DFT results

When CdYSn<sub>2</sub> (space group P4/mmm) is calculated with PET-MAD-S 1.6 (machine-learned potential), the shear modulus (Hill average) is 20.32 GPa, the Young's modulus (Hill average) is 54.49 GPa, the elastic constant C11 is 68.61 GPa, the elastic constant C12 is 54.77 GPa, the elastic constant C13 is 40.05 GPa and the elastic constant C33 is 109.6 GPa.
We ran LDA on Mg2CdHgZn2Te6 (space group P2) (remark: doubtful: the cell isn't fully relaxed) and found that its formation energy is -0.39 eV per atom.
We ran vdW-DF-cx on Cs<sub>2</sub>LiInCl<sub>6</sub> (space group P-3m1) (under uniaxial strain of +1.5% in the [1-100] direction) (remark: without LO-TO splitting) and found that its highest zone-center phonon frequency is 394 cm⁻¹. Experimentally, unstrained Cs2LiInCl6 (R-3m) has a highest zone-centre phonon of 321 cm⁻¹ (powder, Raman).
We ran r2SCAN+SOC on ordered Mg<sub>0.5</sub>Zn<sub>0.5</sub>Ti (space group P4mm) (at the lattice parameters of MgSc<sub>2</sub>Zn) and found that its density of states within about 0.2 eV of the Fermi level is 0.785 states/eV per atom and its mean Fermi velocity is 2.892 10⁵ m/s.
We ran HSE on TiZnBi (space group I4/mmm) and found that its lowest optical phonon at the zone centre (negative if imaginary) is 67.39 cm⁻¹.
When Na<sub>2</sub>Hf<sub>3</sub>ZrN<sub>6</sub> (space group Cm) is calculated with GGA-PBEsol, the bulk modulus is 142 GPa.
We ran GGA-PBEsol on In<sub>2</sub>Al<sub>5</sub>Sb<sub>7</sub> (space group I-4m2) and found that its formation energy is -0.10 eV per atom.
We ran MN15-L on In<sub>2</sub>Al<sub>3</sub>As<sub>3</sub>Bi<sub>2</sub> (space group R3m) and found that its calculated band gap is 0.00 eV.
We ran OFR2 on Hf<sub>3</sub>BN (space group R3m) and found that its calculated band gap is 0.00 eV.
We ran PBEsol+DMFT on Ti<sub>3</sub>GaB (space group Pm-3m) and found that its largest lasting moment of a d shell in the paramagnet is 0.131 μB, its largest instantaneous moment of a d shell is 1.600 μB and its mass enhancement of the quasiparticles is 1.197.
We ran PET-MAD-S 1.6 (machine-learned potential) on Ba3Sc2O6 (space group I4/mmm) and found that its volume is 16.8 Å³ per atom.
We ran GGA-PBEsol on CrAlCl6 (space group R-3) and found that its net magnetic moment is 0.38 μB per atom.
When V<sub>3</sub>CrMo (space group Cmcm) is calculated with GGA-PBEsol, the volume is 13.0 Å³ per atom.
We ran SevenNet-l3i5 (machine-learned potential) on CrCo<sub>2</sub> (space group P6<sub>3</sub>/mmc) and found that its elastic constant C44 is 55.47 GPa, its Poisson's ratio (Hill average) is 0.385, its longitudinal speed of sound in a polycrystal is 5.645 km/s, its transverse speed of sound in a polycrystal is 2.441 km/s and its elastic Debye temperature is 368.7 K.
We ran r2SCAN+D3(BJ) on POBr (space group P4/nmm) and found that its calculated smallest direct gap is 1.620 eV.
We ran PET-OMAD-S (machine-learned potential) on InGaV2O8 (space group C2/m) and found that its shear modulus (Hill average) is 48.81 GPa, its Young's modulus (Hill average) is 123.8 GPa, its highest zone-centre vibration of the computed cell is 933.1 cm⁻¹, its energy of mixing from InVO4 and GaVO4 in the Cmcm structure is 0.851 meV/atom, its Poisson's ratio (Hill average) is 0.268 and its longitudinal speed of sound in a polycrystal is 5.802 km/s.